Calculated properties

As measured, ZnTe (F-43m) has a volume of 28.22 Å³/atom (diffraction). With SevenNet-0 (machine-learned potential), we obtain for ZnTe an atomic volume of 29.6 A^3/atom.
Calculations on a free-standing 2D crystal of HfSSe with DFT-PBEsol yield a CBM depth below vacuum of 5.08 eV.
Calculations on YScAlN3 [Imm2] with DFT (LDA) yield an atomic volume of 11.1 A^3/atom.
Calculations on AlB5N5P [Cm] with PBE+D3(BJ) yield a maximum first-shell bond length around nitrogen of 1.475 angstrom.
Calculations on Na6PBi [P-6m2] (+2.25% biaxial strain in the (0001) plane) with PBEsol0 yield a theoretical Eg (direct) of 0.942 eV.
Calculations on Ga2AlAs2Sb [Imm2] with DFT (LDA) (remark: without LO-TO splitting) yield a highest-frequency Γ mode without LO–TO splitting of 363 1/cm.
With PET-OMAD-S (machine-learned potential), we obtain for ZrNb2V3N6 [P3m1] (uniaxially strained by +1% along [0001]) an E(ε) − E(0) of 1.454 meV/atom and a uniaxial stress σ (positive in tension) of 4.891 GPa.
With rigid-ion Morse (force field), we obtain for BaSrZr2O6 [Pmm2] (remark: doubtful) a modulus of rigidity (Hill average) of 101.7 GPa, an E_Hill of 257.0 GPa, a Poisson's ratio νH in the Hill approximation of 0.263, an aggregate compressional wave velocity VP of 7.429 km s⁻¹, a vt (polycrystal) of 4.212 km s⁻¹ and a θD from the mean sound velocity of 570.8 K.